1. C20H30F6FeP (C2/m): HSE06 calculated smallest valence-to-conduction band separation at the same k-point 3.35 eV
2. Rb2RuCl2F4 (C2/m): HSE06 calculated smallest valence-to-conduction band separation at the same k-point 2.24 eV
3. Fr2LiGa3F12 (R-3m): r2SCAN calculated smallest valence-to-conduction band separation at the same k-point 6.61 eV, calculated band gap with SOC 6.47 eV, calculated minimum direct band gap with spin-orbit coupling 6.48 eV
4. Ho2NiB4O10 (P21/c): HSE06 (remark: 4f levels left out) calculated smallest valence-to-conduction band separation at the same k-point 5.68 eV
5. NiCoFeF6 (P42nm): HSE06 calculated smallest valence-to-conduction band separation at the same k-point 3.60 eV
6. AgPd2F6 (P42/mnm): HSE06 calculated smallest valence-to-conduction band separation at the same k-point 1.28 eV
7. RbLiErCl5 (C2/c): HSE06 (remark: 4f levels left out) calculated smallest valence-to-conduction band separation at the same k-point 6.44 eV
8. Nb3O7F (Cm): HSE06 calculated smallest valence-to-conduction band separation at the same k-point 4.62 eV, calculated band gap with SOC 3.89 eV [lab value: Nb3O7F (Cmmm): band gap 3.39 eV (powder, UV-Vis diffuse reflectance)]
9. C16H24N2NiO14S2 (P-1): HSE06 calculated smallest valence-to-conduction band separation at the same k-point 2.17 eV
10. RbAgSe (P63/mmc): r²SCAN+rVV10 calculated smallest valence-to-conduction band separation at the same k-point 0.58 eV
11. MgFeCrO4 (Imma): HSE06 calculated smallest valence-to-conduction band separation at the same k-point 2.74 eV
12. K3DySc2Te6 (C2/m): r²SCAN+rVV10 (remark: 4f levels left out) calculated smallest valence-to-conduction band separation at the same k-point 1.79 eV, calculated band gap with SOC 0.93 eV, calculated minimum direct band gap with spin-orbit coupling 1.50 eV
13. FrPbBi (Imm2): HSE06 calculated smallest valence-to-conduction band separation at the same k-point 0.82 eV, calculated band gap with SOC 0.62 eV, calculated minimum direct band gap with spin-orbit coupling 0.67 eV
14. Li5MnBr8 (Cmmm): HSE06 calculated smallest valence-to-conduction band separation at the same k-point 1.22 eV
15. Li5CoH8 (Cmmm): r2SCAN calculated smallest valence-to-conduction band separation at the same k-point 2.97 eV
16. AgGeNbO5 (C2/c): HSE06 calculated smallest valence-to-conduction band separation at the same k-point 3.39 eV, calculated band gap with SOC 3.22 eV
17. YPuS3 (Pnma): HSE06 calculated smallest valence-to-conduction band separation at the same k-point 1.21 eV
18. Ac3Ta2O2N5 (I4/mmm): HSE06 calculated smallest valence-to-conduction band separation at the same k-point 1.50 eV, calculated band gap with SOC 1.26 eV, calculated minimum direct band gap with spin-orbit coupling 1.33 eV
19. C5H8N2O5 (P-1): HSE06 calculated smallest valence-to-conduction band separation at the same k-point 5.96 eV, calculated band gap with SOC 5.94 eV
20. Ba7Rh(BO3)6 (R-3): HSE06 calculated smallest valence-to-conduction band separation at the same k-point 1.77 eV
21. Li3In2(PO4)3 (R-3): HSE06 calculated smallest valence-to-conduction band separation at the same k-point 5.96 eV, calculated band gap with SOC 5.92 eV
22. Li2CoCrO4 (P2/m): r²SCAN+U calculated smallest valence-to-conduction band separation at the same k-point 2.33 eV
23. KTaO3 (Pm-3m): HSE06 calculated smallest valence-to-conduction band separation at the same k-point 4.24 eV, calculated band gap with SOC 3.45 eV, calculated minimum direct band gap with spin-orbit coupling 4.03 eV [lab value: smallest direct gap 4.35 eV (single crystal, spectroscopic ellipsometry), band gap 3.6 eV (powder, diffuse reflectance absorption spectroscopy)]
24. MnVF4 (P21/c): HSE06 calculated smallest valence-to-conduction band separation at the same k-point 3.26 eV
25. NbO2F (P212121): HSE06 calculated smallest valence-to-conduction band separation at the same k-point 4.46 eV, calculated band gap with SOC 4.33 eV [lab value: NbO2F (alloy, Pm-3m): band gap 3.29 eV (UV-vis diffuse reflectance), band gap 3.2 eV]
26. C6H6AgNO4 (P21/c): HSE06 calculated smallest valence-to-conduction band separation at the same k-point 3.17 eV, calculated band gap with SOC 3.13 eV
27. TlBaCeBr6 (P-31c): r²SCAN+U calculated smallest valence-to-conduction band separation at the same k-point 2.14 eV, calculated band gap with SOC 2.04 eV
28. Ca2MgWO6 (P21/c): HSE06 calculated smallest valence-to-conduction band separation at the same k-point 4.96 eV, calculated band gap with SOC 4.80 eV, calculated minimum direct band gap with spin-orbit coupling 4.86 eV
29. BaFeF4 (Cmc21): HSE06 calculated smallest valence-to-conduction band separation at the same k-point 4.00 eV
30. KPbPtBr6 (P1): r²SCAN+rVV10 calculated smallest valence-to-conduction band separation at the same k-point 0.87 eV, calculated band gap with SOC 0.66 eV
31. Cs2CaMgP2 (P-4m2): HSE06 calculated smallest valence-to-conduction band separation at the same k-point 2.32 eV, calculated band gap with SOC 2.16 eV
32. TlIn2UCl8 (P2/m): HSE06 calculated smallest valence-to-conduction band separation at the same k-point 1.21 eV